crystal, space group, functional, result, lab value
ScZn4Al, C2/m, r2SCAN meta-GGA, density of states at the Fermi energy 0.29 per eV per atom, -
CaCu6Sn6, Immm, r2SCAN meta-GGA, optical reflectivity R at 450 nm 68 %; optical reflectivity R at 550 nm 70 %; optical reflectivity R at 633 nm 71 %; optical reflectivity R at 650 nm 71 %, -
C9H14CdN3NaO10, P-1, r2SCAN+rVV10, Pugh ratio (K/G) 2.62; longitudinal acoustic velocity 4.32 km/s; transverse wave speed c_T 2.17 km/s; Debye-averaged speed of sound 2.44 km/s; Debye temp. 348 K; minimum phonon thermal conductivity 1.1 W/m·K, -
AlCrSe3, P21/m, r2SCAN+rVV10, in-plane electron mass 2.5 m0; electron effective mass m_n* (density of states) 3.3 m0; conduction band effective density of states N_c at 300 K 1.5e+20 cm⁻³; energy separation to the next conduction band of the same spin 0.30 eV; m_h 1.6 m0; in-plane m_h* 1.1 m0, -
K2SnF6·H2O, Fddd, r2SCAN + spin-orbit coupling, VB spin splitting 0.00 meV; valence-band spin-splitting coefficient α 0.00 eV Å; conduction-band spin splitting 0.00 meV; linear spin-splitting coefficient of the conduction band 0.00 eV Å, -
Bi4O7, P-1, r2SCAN meta-GGA, elastic shear modulus 41.1 GPa; elastic modulus (E) 105 GPa; Poisson's ratio (μ) 0.28; mass per unit volume 9.15 g cm⁻³; bulk modulus B 75.6 GPa; universal anisotropy index A^U 0.76, bulk modulus 101 GPa (synchrotron powder XRD in a diamond anvil cell)
CoCrO3, R-3, r2SCAN+U, C15 10.7 GPa, -
YMg2Cu2, P21/m, r2SCAN meta-GGA, average Bader volume of Y 17.7 Å³; average Bader volume of Mg 8.5 Å³; average Bader volume of Cu 31.9 Å³, -